DFT results

triclinic Ag2AlInS3Se (P1, #1)
functional: SCAN
remark: doubtful: it includes the strain energy of another functional's geometry
energy of mixing from Ag2In2SeS3 and Ag2Al2SeS3 in the C2 structure: 1.096 meV/atom

monoclinic AlB2N3 (Cm, #8), pressure: 16 GPa
functional: r2SCAN+rVV10
longest distance from B to its first shell of neighbours: 1.465 Å
change in volume: -7.575 %

half-Heusler GaPtTa
functional: vdW-DF3-opt1
Poisson's ratio (Hill average): 0.333
longitudinal speed of sound in a polycrystal: 4.557 km/s
transverse speed of sound in a polycrystal: 2.281 km/s
elastic Debye temperature: 290.3 K

tetragonal HfP2Si2Ta (P4mm, #99)
functional: LDA (VWN)
density of states within about 0.2 eV of the Fermi level: 0.207 states/eV per atom

orthorhombic BaH4Pt (Immm, #71)
functional: OFR2
electron effective mass: 0.33 electron masses

LiNbO3-type zinc metagermanate (R3c, #161)
functional: GGA-PBEsol
computed band gap: 1.70 eV

trigonal HgPbSSe (P3m1, #156)
functional: r2SCANh
computed smallest direct gap: 1.697 eV

orthorhombic Ge4MoSi4WZr2 (C222, #21)
functional: HSE
remark: without LO-TO splitting
highest zone-center phonon: 413 cm⁻¹

BaCaSnO4 (Cmcm)
functional: rigid-ion Morse (force field)
remark: without LO-TO splitting
highest zone-center phonon: 867 cm⁻¹

tetragonal PtSiZn (P4/nmm, #129)
functional: MS2
density of states within about 0.2 eV of the Fermi level: 0.347 states/eV per atom

hexagonal ordered Hg0.5Zn0.5Se (P63mc, #186)
functional: Stillinger-Weber (force field)
volume: 25.3 Å³ per atom

hexagonal Cd6S5Se (P-62m, #189)
functional: TASK
remark: doubtful
hole mass (harmonic mean over directions): 0.520 m_e

Sc2O2S (P-3m1), -4.5% uniaxial strain along [0001]
functional: GGA-PBEsol
volume: 13.0 Å³ per atom
experiment: unstrained Sc2O2S (P63/mmc): volume = 13.43 Å³/atom (diffraction)

orthorhombic CaGaIr2Y (Imm2, #44)
functional: HSE
elastic Debye temperature: 266.8 K

tetragonal AgBaNaS4Sn (I-4, #82), pressure: 3 GPa
functional: r2SCAN+D3(BJ)
computed smallest direct gap: 2.154 eV

AlRh (Cmmm)
functional: HSE
density of states within about 0.4 eV of the Fermi level: 0.215 states/eV per atom